r2SCAN gives AlP2 (P6/mmm) a V/N of 15.4 Å³ per atom.
PBEsol gives ordered In0.75Al0.25P (P-4m2) a V/N of 24.0 Å³ per atom.
r2SCAN predicts that V3N (P6322) has a V/N of 11.4 Å³ per atom.
In experiments on ZrW2 (Fd-3m), the volume is 18.36 Å³/atom (diffraction). PET-OMat-S (machine-learned potential) predicts that ZrW2 (Fd-3m) has a V/N of 18.8 Å³ per atom.
revTPSS predicts that rock-salt magnesium selenide has a V/N of 20.6 Å³ per atom.
AM05 gives HgZnAs (F-43m) a V/N of 21.9 Å³ per atom.
As measured, LiCu2Ge (Fm-3m) has a volume of 12.78 Å³/atom (diffraction). LDA predicts that LiCu2Ge (Fm-3m) has a V/N of 11.9 Å³ per atom.
Experimentally, SrMg2Sb2 (P-3m1) has a volume of 29.96 Å³/atom (diffraction). PBEsol predicts that SrMg2Sb2 (P-3m1) has a V/N of 29.7 Å³ per atom.